| crystal | space group | system | method | result | experiment |
|---|---|---|---|---|---|
| LaScAgGa | #216 | (110) face, 10.1 Å film | HISS | near-Fermi-level density of states (DOS, window half-width ≈ 0.2 eV) 0.539 states/eV per atom | - |
| ErTiGe | P4/nmm | - | HSE06 | near-Fermi-level density of states (DOS, window half-width ≈ 0.2 eV) 1.256 states/eV per atom; DOS spin polarization near E_F -84.71 %; max. atomic spin moment m_s 2.509 Bohr magnetons | ordered moment = 8.6 μB (for Er, 2 K, neutron powder diffraction) |
| Mg4GaSn5 | P4/mmm | - | BEEF-vdW | near-Fermi-level density of states (DOS, window half-width ≈ 0.2 eV) 0.423 states/eV per atom | - |
| ScRhCuAl | #216 | (110) face, 8.7 Å film | LDA | near-Fermi-level density of states (DOS, window half-width ≈ 0.2 eV) 0.631 states/eV per atom | - |
| Fe3CoNi3 | #160 | (11-20) face, 6.2 Å film | r2SCAN | near-Fermi-level density of states (DOS, window half-width ≈ 0.2 eV) 0.752 states/eV per atom; DOS spin polarization near E_F -57.67 %; max. atomic spin moment m_s 3.240 Bohr magnetons | - |
| MgZr2Sn | #139 | (100) face, 4.3 Å film | WC | near-Fermi-level density of states (DOS, window half-width ≈ 0.2 eV) 1.707 states/eV per atom | - |
| Ti3Ga2N | P4132 | (001) surface, 5.1 Å film | r2SCAN | near-Fermi-level density of states (DOS, window half-width ≈ 0.2 eV) 0.776 states/eV per atom | - |
| CrB-type ScGa | - | (100) face, 4.0 Å film | LDA | near-Fermi-level density of states (DOS, window half-width ≈ 0.2 eV) 1.481 states/eV per atom | - |